Task: estimate the SevenNet-0 (machine-learned potential) result for tetragonal ZnAuMn2 (space group No. 123) (+0.75% [110] uniaxial strain) (remark: not the ground state).
Answer: volume per atom 15.9 A^3/atom

Q: What does DFT-PBEsol give for Ca2VN3 (space group C2/c) (+0.75% biaxial strain in the (001) plane)?
A: The volume per atom is 13.8 A^3/atom.
When unstrained Ca2VN3 (C2/c) is measured, the volume is 14.09 Å³/atom (293 K, diffraction).

Q: What does MACE-MPA-0 (machine-learned potential) give for monoclinic ZrHfY2O7 (space group No. 8)?
A: The volume per atom is 13.9 A^3/atom.

Q: What does DFT-r2SCAN give for trigonal GaCdCuO3 (space group No. 156) (at p = 8 GPa)?
A: The volume per atom is 10.6 A^3/atom.

Q: What does non-SCC DFTB (tight binding) give for quartz (SiO2) (space group No. 154)?
A: The volume per atom is 12.3 A^3/atom.
Experimentally, it has a volume of 12.55 Å³/atom (diffraction).

Task: estimate the rigid-ion Morse (force field) result for Ba3ZrTi2O9 (space group Cmm2) (remark: doubtful).
Answer: volume per atom 13.5 A^3/atom

Task: estimate the DFT-PBEsol result for hexagonal AlGaIn2S6 (space group No. 187) (at p = 2 GPa).
Answer: volume per atom 20.2 A^3/atom

Q: What does PET-OMAD-S+D3(BJ) (machine-learned potential) give for Ga6PAs5 (space group P3m1)?
A: The volume per atom is 21.5 A^3/atom.

Q: What does DFT-PBE give for monoclinic LiPS3 (space group No. 12) (+1% [010] uniaxial strain)?
A: The volume per atom is 22.1 A^3/atom.
Experimentally, unstrained LiPS3 (C2/m) has a volume of 20.67 Å³/atom (diffraction).

Q: What does PET-OMat-S (machine-learned potential) give for HfGeTi2O8 (space group P422) (at 15 GPa)?
A: The volume per atom is 9.5 A^3/atom.

Task: estimate the DFT (LDA) result for monoclinic Ga2InP3 (space group No. 8).
Answer: volume per atom 21.4 A^3/atom

Task: estimate the rigid-ion Morse (force field) result for tetragonal TiZrBa2O6 (space group No. 123) (-1.6% [110] uniaxial strain).
Answer: volume per atom 13.7 A^3/atom

Task: estimate the PET-OMat-S (machine-learned potential) result for rutile NiF2 (space group No. 136) (-0.8% [110] uniaxial strain).
Answer: volume per atom 11.4 A^3/atom
In the lab, unstrained NiF2 (P42/mnm) shows a volume of 11.11 Å³/atom (diffraction).

Task: estimate the SCAN result for AlInN2 (space group R-3m).
Answer: volume per atom 10.4 A^3/atom

Q: What does DFT-PBE give for monoclinic Pb2STe (space group No. 6)?
A: The volume per atom is 33.2 A^3/atom.

Q: What does DFT-PBEsol give for monoclinic AlScY2N4 (space group No. 10) (at p = 6 GPa)?
A: The volume per atom is 11.7 A^3/atom.

Q: What does PET-OMat-S (machine-learned potential) give for Sn2GeSi (space group P3m1) (at 4.5 GPa)?
A: The volume per atom is 26.8 A^3/atom.

Q: What does DFT-PBE give for orthorhombic WNbO5 (space group No. 38) (under biaxial strain of +2.4% in the (001) plane)?
A: The volume per atom is 14.2 A^3/atom.

Task: estimate the DFT-PBE result for CuAu-I-type Ga2AsSb (-1% [001] uniaxial strain).
Answer: volume per atom 26.8 A^3/atom

Task: estimate the DFT-r2SCAN result for TiSiO4 (space group Cmmm).
Answer: volume per atom 9.1 A^3/atom

Q: What does SevenNet-0 (machine-learned potential) give for Mg2SnGeO6 (space group R3)?
A: The volume per atom is 10.9 A^3/atom.

Task: estimate the PET-OMat-S (machine-learned potential) result for monoclinic SnSi3S8 (space group No. 5).
Answer: volume per atom 25.1 A^3/atom

Task: estimate the SevenNet-l3i5 (machine-learned potential) result for TiBiFe2O6 (space group R3).
Answer: volume per atom 12.2 A^3/atom

Task: estimate the SevenNet-0 (machine-learned potential) result for Rb2K3Cl5 (space group C2/m) (+1.2% biaxial strain in the (010) plane).
Answer: volume per atom 30.2 A^3/atom

Task: estimate the DFT-PBE result for rock-salt CrN (space group No. 225) (remark: not the ground state; doubtful).
Answer: volume per atom 8.9 A^3/atom
Experiment gives CrN (Fm-3m) a volume of 8.92 Å³/atom (diffraction).

Q: What does PBE+rVV10L give for tetragonal WHfO4 (space group No. 123)?
A: The volume per atom is 10.4 A^3/atom.

Task: estimate the PET-OMAD-S (machine-learned potential) result for Zr2CN (space group P3m1).
Answer: volume per atom 12.3 A^3/atom

Task: estimate the SevenNet-l3i5 (machine-learned potential) result for rhombohedral AlNi (space group No. 166) (under biaxial strain of +4.5% in the (0001) plane).
Answer: volume per atom 13.2 A^3/atom
In experiments on unstrained AlNi (Pm-3m), the volume is 11.96 Å³/atom (diffraction).

Task: estimate the PBE+D3(BJ) result for trigonal Te (space group No. 152) (under biaxial strain of +1% in the (0001) plane).
Answer: volume per atom 32.2 A^3/atom
As measured, unstrained Te (P3121) has a volume of 33.94 Å³/atom (diffraction).

Q: What does GFN1-xTB (tight binding) give for Pb6Sn2Se3Te5 (space group Amm2) (-1% biaxial strain in the (001) plane)?
A: The volume per atom is 26.8 A^3/atom.

Q: What does DFT (LDA) give for monoclinic Mo2S3Se (space group No. 11) (under biaxial strain of +2.4% in the (001) plane)?
A: The volume per atom is 18.3 A^3/atom.

Task: estimate the r2SCAN+rVV10 result for hexagonal SnCdS2 (space group No. 187).
Answer: volume per atom 30.9 A^3/atom